Simulation summary

PBEsol predicts that a 2D form of SnZrS₂Te₂ has a cell parameter a of 3.754 Å, a unit-cell edge length b of 6.799 Å, a mean nearest-neighbor separation of 2.650 Å, a thickness t measured between outermost atomic centres of 3.295 Å and a Te–neighbour distance averaged over the 3 closest atoms of 2.944 Å.

SevenNet-0+D3(BJ) (machine-learned potential) predicts that BaSrCa2F8 in P2/m has a V/N of 16.0 A^3/atom.

PET-OMat-S (machine-learned potential) predicts that a neutral Zn-site vacancy in Zn₄Sr₃Sb₄ in C2/m (33-atom supercell, elemental reference states) has an E_f of -0.59 eV.

PBEsol+D3(BJ) gives a (112̄0)-oriented surface of ordered Mg₀.₂₅Zn₀.₇₅O in P3m1 (6.6 Å slab) a valence band maximum below the vacuum level of 5.90 eV.

WC gives a (1 0 0)-oriented surface of GaIn₂NAs₂ in Imm2 (3.9 Å slab) a theoretical E_gap of 1.48 eV.

PBEsol predicts that a (1 1 0)-oriented surface of GaSc in Pm3̄m (4.7 Å slab) has a theoretical E_gap of 0.00 eV.

PBE gives Bi substituting for Hf in a sheet of HfSSe (14.3% Bi doping) a work function φ of 6.15 eV.

PBE gives a (112̄0)-oriented surface of Be₃MgO₄ in P3m1 (4.3 Å slab) an electron affinity of 2.20 eV.

r2SCAN gives Th₃Na in Pm3̄m a ΔHf of 0.39 eV atom⁻¹.

optB86b-vdW predicts that a sheet of TiPtSe3Te in Cm (4 layers) (remark: doubtful) has a work function φ of 4.69 eV.

PBE gives a neutral Ge-site vacancy (site 1 of 3) in ordered Ge₀.₁₈₇₅Si₀.₈₁₂₅ in Cm (32-atom host supercell, Si-rich regime) an E_f of 3.39 eV.

MEAM (force field) gives NiCo₃Fe₈Mn₄ in I4mm (remark: doubtful: it relaxed to a cell whose proportions differ from the given one's by over 8%) a V/N of 11.7 A^3/atom.

PBE gives rock-salt ZrC in Fm3̄m a V/N of 13.1 A^3/atom. In the lab, it shows a volume of 12.98 Å³/atom (298 K, diffraction).

r2SCAN+D3(BJ) gives Ga substituting for Hg in BeCdHgSe3 in P3m1 (1 in 4) a theoretical width of the largest electronic gap close to EF of 0.806 eV and a theoretical ε(lowest unoccupied) − ε(highest occupied) of 0.000 eV.

PBE predicts that a (112̄0)-oriented surface of SnPbSeTe in R3m (4.4 Å slab) has a valence band maximum below the vacuum level of 4.71 eV.

PBEsol gives As substituting for C (site 8 of 8) in TiSiC₂ in Cm (1/24 substitution) a total magnetic moment per cell of 0.999 Bohr magnetons and a maximum local spin moment of 0.106 Bohr magnetons.

AM05 gives PbAlY₂Si₂ in P1̄ a density of electronic states g(E) within roughly 0.4 eV on either side of the Fermi level of 0.434 states/eV per atom.

PBE+D3(BJ) predicts that Ta2Se3S2 in C2/m (remark: doubtful: the cell and its end members may not have kept one structure) has an alloy formation enthalpy from the C2/m parent compounds Ta₂S₅ and Ta₂Se₅ of 10.41 meV atom⁻¹.

LDA gives the (001) surface of rutile VO2 in P42/mnm (4.2 Å film) a net magnetization of 0.11 μB/atom.

LDA predicts that a 2D form of ordered MoTe₀.₅S₁.₅ in Cm (thickness of 2 layers) (remark: doubtful) has a valence band maximum below the vacuum level of 4.18 eV.

r2SCAN predicts that NiPtMnCo₂Fe₅ in Pm has a net magnetization of 2.23 μB/atom.

PBE predicts that a (0 1 0)-oriented surface of monoclinic HfO₂ (10.3 Å slab) (remark: doubtful: it includes the strain energy of another functional's geometry) has a surface formation energy of 2.52 J/m2.

PBEsol predicts that Si₂C in Fd3̄m has a theoretical E_gap of 0.00 eV.

PBE0@PBE predicts that GaInO₃ in R3̄ has a theoretical lowest direct band-gap energy E_dir of 3.844 eV. In the lab, GaInO3 (β-Ga2O3 type, C2/m) shows a band gap of 3.3 eV (approximate).

PBE predicts that a (101̄0)-oriented surface of AlInS₃ in R3̄ (5.5 Å slab) has a mean nearest-neighbor separation of 2.273 Å, a distance between the top and bottom atomic planes of the slab of 6.226 Å and a shortest interatomic distance d_min of 2.174 Å.

PBE gives ordered Ta₀.₅Nb₀.₅C in P6̄m2 a cell parameter a of 3.111 Å and a lattice constant c of 5.358 Å.

PBE gives Al₃NiCo₂ in P3̄m1 a density of electronic states g(E) within roughly 0.4 eV on either side of the Fermi level of 0.510 states/eV per atom, a near-EF spin polarization of 8.64 % and a maximum local spin moment of 0.542 Bohr magnetons.

PBEsol predicts that a neutral Si interstitial in Ge4Si in Imma (30-atom cell, Si-rich) has an E_f of 3.00 eV.

optB88-vdW gives Bi substituting for Mg in HfIn₂MgO₆ in P3̄m1 (1/4 substitution) (remark: doubtful: it includes the strain energy of another functional's geometry) a ΔE_sub of 2.88 eV.

PBE gives ordered AlTa₀.₅Nb₀.₅O₄ in Cm a ΔHf of -2.91 eV atom⁻¹.

PW91 gives a neutral Bi-on-Te antisite (6-fold site) in a sheet of GeBi2Te4 (under +1% of biaxial strain in its plane, 28-atom cell) a theoretical width of the largest electronic gap close to EF of 0.659 eV and a theoretical ε(lowest unoccupied) − ε(highest occupied) of 0.000 eV.

PW91 gives ordered Zr₀.₅Ti₀.₅Li in Imma a polycrystalline P-wave velocity of 4.178 km s⁻¹, a transverse sound velocity vt of the polycrystalline aggregate of 2.309 km s⁻¹ and a Debye temperature from elastic constants of 282.0 K.